Calculated properties

Q: What does rev-vdW-DF2 give for orthorhombic GeO in Pnma?
A: The density is 4.567 g cm⁻³, the average distance from each atom to its closest neighbor is 1.940 angstrom, the lattice parameter a is 9.096 angstrom, the b-axis length is 3.031 angstrom, the c-axis lattice parameter is 4.675 angstrom and the mean O-site bond distance (CN = 3) is 1.960 angstrom.

Task: estimate the DFT (LDA) result for rhombohedral Cd<sub>4</sub>SeTe<sub>3</sub> in R-3m.
Answer: density 7.537 g cm⁻³, average distance from each atom to its closest neighbor 2.907 angstrom, lattice parameter a 4.121 angstrom, c-axis lattice parameter 40.97 angstrom and mean Cd-site bond distance (CN = 6) 2.929 angstrom

Task: estimate the DFT-PBEsol result for tetragonal CoNiSi<sub>2</sub>Zr in I-4m2.
Answer: density 6.619 g cm⁻³, average distance from each atom to its closest neighbor 2.365 angstrom, lattice parameter a 3.708 angstrom, c-axis lattice parameter 9.674 angstrom and mean Zr-site bond distance (CN = 16) 2.958 angstrom

Task: estimate the rev-vdW-DF2 result for GaB5N3P3 in P-6m2.
Answer: density 2.708 g cm⁻³, average distance from each atom to its closest neighbor 1.752 angstrom, lattice parameter a 3.033 angstrom, c-axis lattice parameter 19.92 angstrom and mean Ga-site bond distance (CN = 3) 1.751 angstrom

Q: What does DFT-PBEsol give for tetragonal Ge<sub>2</sub>PdPt in P4mm (relaxed from a Pmm2 structure)?
A: The density is 11.91 g cm⁻³, the average distance from each atom to its closest neighbor is 2.527 angstrom, the lattice parameter a is 3.498 angstrom, the c-axis lattice parameter is 5.090 angstrom and the minimum pair distance r<sub>min</sub> around Pt sites is 2.526 angstrom.

Q: What does DFT-PBE give for ScGa2AlO6 in Cm?
A: The density is 4.514 g cm⁻³, the average distance from each atom to its closest neighbor is 1.865 angstrom, the lattice parameter a is 12.66 angstrom, the b-axis length is 3.108 angstrom, the c-axis lattice parameter is 5.897 angstrom and the interaxial angle β in the conventional cell is 103.0 deg.

Task: estimate the PBE+D3(BJ) result for orthorhombic AlN<sub>4</sub>P<sub>3</sub> in Imm2.
Answer: density 2.917 g cm⁻³, average distance from each atom to its closest neighbor 1.705 angstrom, lattice parameter a 3.255 angstrom, b-axis length 13.21 angstrom, c-axis lattice parameter 4.659 angstrom and mean P-site bond distance (CN = 3) 1.785 angstrom

Q: What does DFT-PBEsol give for trigonal Mn<sub>2</sub>V in P-3m1?
A: The density is 7.894 g cm⁻³, the average distance from each atom to its closest neighbor is 2.411 angstrom, the lattice parameter a is 2.507 angstrom, the c-axis lattice parameter is 6.216 angstrom and the mean Mn-site bond distance (CN = 12) is 2.497 angstrom.

Q: What does rev-vdW-DF2 give for orthorhombic S<sub>3</sub>SeSn<sub>4</sub> in Imm2?
A: The density is 5.445 g cm⁻³, the average distance from each atom to its closest neighbor is 2.638 angstrom, the lattice parameter a is 4.133 angstrom, the b-axis length is 8.289 angstrom, the c-axis lattice parameter is 11.57 angstrom and the mean Sn-site bond distance (CN = 5) is 2.878 angstrom.

Task: estimate the DFT-PBEsol result for cubic FK<sub>3</sub>Te in Pm-3m (under biaxial strain of -1.2% in the (001) plane).
Answer: density 3.134 g cm⁻³, average distance from each atom to its closest neighbor 2.803 angstrom, smallest first-neighbour distance of fluorine 2.580 angstrom, maximum distance from F to its first-shell neighbors 2.626 angstrom and strain perpendicular to the (001) plane 0.585 %

Q: What does DFT-PBEsol give for orthorhombic AlAs<sub>2</sub>Ga<sub>2</sub>Sb in Imm2?
A: The density is 4.897 g cm⁻³, the average distance from each atom to its closest neighbor is 2.501 angstrom, the lattice parameter a is 4.125 angstrom, the b-axis length is 4.127 angstrom, the c-axis lattice parameter is 17.45 angstrom and the mean Sb-site bond distance (CN = 4) is 2.613 angstrom.

Q: What does DFT-PBEsol give for rhombohedral CGeHfW in R3m?
A: The density is 12.94 g cm⁻³, the average distance from each atom to its closest neighbor is 2.294 angstrom, the lattice parameter a is 3.214 angstrom, the c-axis lattice parameter is 19.24 angstrom and the mean Ge-site bond distance (CN = 6) is 2.772 angstrom.

Task: estimate the DFT-PBE result for orthorhombic NbRu<sub>4</sub>Ti<sub>2</sub>W in Pmmm.
Answer: density 10.73 g cm⁻³, average distance from each atom to its closest neighbor 2.661 angstrom, lattice parameter a 3.033 angstrom, b-axis length 6.070 angstrom, c-axis lattice parameter 6.526 angstrom and mean W-site bond distance (CN = 14) 2.906 angstrom

Q: What does DFT-r2SCAN give for rhombohedral Al<sub>2</sub>O<sub>6</sub>SrZr in R32?
A: The density is 5.343 g cm⁻³, the average distance from each atom to its closest neighbor is 1.958 angstrom, the lattice parameter a is 5.262 angstrom, the c-axis lattice parameter is 12.78 angstrom and the mean Sr-site bond distance (CN = 12) is 2.653 angstrom.

Q: What does DFT-PBEsol give for tetragonal AsHgNa in P4/nmm?
A: The density is 7.004 g cm⁻³, the average distance from each atom to its closest neighbor is 2.876 angstrom, the lattice parameter a is 4.440 angstrom, the c-axis lattice parameter is 7.181 angstrom and the mean Hg-site bond distance (CN = 4) is 2.815 angstrom.

Task: estimate the DFT-r2SCAN result for hexagonal Au<sub>5</sub>Rb in P6/mmm.
Answer: density 13.44 g cm⁻³, average distance from each atom to its closest neighbor 2.895 angstrom, lattice parameter a 5.848 angstrom and mean Rb-site bond distance (CN = 18) 3.578 angstrom
When it is measured, a = 5.762, c = 4.442 Å (diffraction).